{"compound": "B2 CoSi", "system": "+4.5% shear strain between [001] and [110]", "method": "GGA-PBEsol", "remark": "without LO-TO splitting", "highest zone-center phonon [cm-1]": 330, "lab value": "unstrained CoSi (P213): highest zone-centre phonon 420 cm⁻¹ (single crystal, infrared reflectivity)"}
{"compound": "Co5Ni", "space_group": "P4/mmm", "method": "GGA-PBEsol", "bulk modulus [GPa]": 241}
{"compound": "lutetium iron silicide (LuFe₂Si₂)", "space_group": "I4/mmm, #139", "method": "HSE06", "lowest optical phonon at the zone centre (negative if imaginary) [cm⁻¹]": 112.8}
{"compound": "potassium cobalt selenide (KCoSe₂)", "space_group": "R3m, #160", "method": "BLYP", "electron effective mass [m_e]": 0.43}
{"compound": "KHO", "space_group": "Cmc2₁, #36", "method": "GGA-PBEsol", "volume [Å³/atom]": 13.2, "lab value": "KHO (P21/c): volume 14.04 Å³/atom (diffraction)"}
{"compound": "intermetallic RePt₅", "space_group": "Cmmm, #65", "method": "PET-OMat-S (machine-learned potential)", "remark": "without LO-TO splitting", "highest zone-center phonon [cm-1]": 177}
{"compound": "Zr₄ZnC₂Sb", "space_group": "P-6m2, #187", "system": "on the lattice of Zr4SnC2Sb", "method": "LDA", "density of states within about 0.2 eV of the Fermi level [states/eV per atom]": 0.591}
{"compound": "Hf₃ZrC₂N₂", "space_group": "P-6m2, #187", "method": "LDA", "volume [Å³/atom]": 11.7}
{"compound": "ZrGeO4", "space_group": "Cmmm", "system": "+0.75% biaxial strain in the (001) plane", "method": "MACE-MPA-0 (machine-learned potential)", "energy relative to the unstrained cell [meV/atom]": 1.223, "mean in-plane stress, positive in tension [GPa]": 2.248}
{"compound": "CoCN₂", "space_group": "P6₃/mmc, #194", "method": "optB86b-vdW", "volume [Å³/atom]": 8.8}
{"compound": "Rh3CuNi4", "space_group": "P4/mmm", "system": "on the lattice of Rh3CuAl4", "method": "LDA", "magnetic moment [μB/atom]": 0.00}
{"compound": "InGa₃P₂Sb₂", "space_group": "Pm, #6", "system": "-3% uniaxial strain along [100]", "method": "r²SCAN", "longest distance from P to its first shell of neighbours [Å]": 2.515, "mean transverse strain [%]": 0.523}
{"compound": "Y₃Si₂N₃O₄", "space_group": "I-4m2, #119", "system": "on the lattice of La3Si2N3O4", "method": "r²SCAN", "mean distance to the nearest neighbour [Å]": 2.067, "mean distance from the Y site to its first shell of neighbours [Å]": 2.630}
{"compound": "magnesium zinc oxide (Mg₅ZnO₆)", "space_group": "P4/mmm, #123", "system": "+3% biaxial strain in the (001) plane", "method": "GGA-PBEsol", "remark": "without LO-TO splitting", "highest zone-center phonon [cm-1]": 670}
{"compound": "In2SeS", "space_group": "P2/m", "method": "B3PW91", "computed band gap [eV]": 2.33}
{"compound": "Cr2N", "space_group": "P63/mmc", "method": "HSE06", "density of states within about 0.2 eV of the Fermi level [states/eV per atom]": 0.666}
{"compound": "B1 MgO", "system": "+2.4% biaxial strain in the (110) plane", "method": "DD-r2SCANH", "computed band gap [eV]": 7.91, "lab value": "unstrained MgO (rock salt, Fm-3m): band gap 7.7 eV"}
{"compound": "In₆PSb₄As", "space_group": "C2, #5", "method": "PET-MAD-S 1.6 (machine-learned potential)", "shear modulus (Hill average) [GPa]": 22.22, "Young's modulus (Hill average) [GPa]": 57.71, "highest zone-centre vibration of the computed cell [cm⁻¹]": 288.5, "energy of mixing from In6PAs5 and In6PSb5 in the C222 structure [meV/atom]": 5.814, "Poisson's ratio (Hill average)": 0.299, "Vickers hardness (empirical estimate) [GPa]": 3.355}
{"compound": "scandium copper gallium oxide (ScCu₂GaO₄)", "space_group": "P-3m1, #164", "method": "r²SCAN", "remark": "doubtful", "hole mass (harmonic mean over directions) [m_e]": 2.367}
{"compound": "GaAlPSb", "space_group": "R3m, #160", "method": "LDA", "formation energy [eV/atom]": -0.30}
{"compound": "KRbRuO₂Cl₄", "space_group": "I-4m2, #119", "method": "GGA-PBEsol", "computed band gap [eV]": 1.40}
{"compound": "intermetallic CaAuAl", "space_group": "P4/nmm, #129", "method": "GGA-PBEsol", "resistivity at 300 K [μΩ cm]": 13.7}
{"compound": "Al₂SbAs", "space_group": "P4/mmm, #123", "system": "-1.2% uniaxial strain along [110]", "method": "TM", "volume [Å³/atom]": 20.3}
{"compound": "intermetallic CoZn", "space_group": "Pm-3m, #221", "method": "HSE06", "computed band gap [eV]": 0.00}
{"compound": "intermetallic RuAl₂", "space_group": "Pnma, #62", "method": "r²SCAN", "density of states within about 0.4 eV of the Fermi level [states/eV per atom]": 0.361, "shear modulus (Hill average) [GPa]": 95.18, "Young's modulus (Hill average) [GPa]": 242.6, "energy relative to the I4/mmm structure [meV/atom]": 76.97, "Poisson's ratio (Hill average)": 0.274, "longitudinal speed of sound in a polycrystal [km/s]": 7.025}
{"compound": "barium strontium calcium oxide (Ba₂SrCaO₄)", "space_group": "P2/m, #10", "system": "+1.8% shear strain between [100] and [010]", "method": "GGA-PBEsol", "lowest optical phonon at the zone centre (negative if imaginary) [cm⁻¹]": 54.52, "mean electronic relative permittivity": 4.179, "long-wavelength refractive index (mean over directions)": 2.044}
{"compound": "intermetallic NbRu₅", "space_group": "P-62m, #189", "method": "HSE06", "density of states within about 0.2 eV of the Fermi level [states/eV per atom]": 0.794, "shear modulus (Hill average) [GPa]": 169.5, "Young's modulus (Hill average) [GPa]": 431.6, "elastic constant C11 [GPa]": 529.4, "elastic constant C12 [GPa]": 221.4, "elastic constant C13 [GPa]": 189.4}
{"compound": "intermetallic PtPdNi₄", "space_group": "F-43m, #216", "method": "GGA-PBEsol", "density of states within about 0.4 eV of the Fermi level [states/eV per atom]": 1.692, "spin polarisation near the Fermi level [%]": -53.28, "largest spin moment on one atom [μB]": 0.693}
{"compound": "intermetallic LaYPdZn", "space_group": "F-43m, #216", "method": "HSE06", "volume [Å³/atom]": 24.2}
{"compound": "intermetallic NiRhPt₄Al₆", "space_group": "I4/mmm, #139", "method": "PET-OMat-S (machine-learned potential)", "lowest optical phonon at the zone centre (negative if imaginary) [cm⁻¹]": 44.17}
{"compound": "CuBC4N4", "space_group": "P-43m", "system": "-2.4% biaxial strain in the (001) plane", "method": "HSE06", "computed band gap [eV]": 4.78}
{"compound": "Ga₄GeSb₂Te", "space_group": "I-42m, #121", "method": "r2SCAN+D3(BJ)", "hole mass (harmonic mean over directions) [m_e]": 0.085}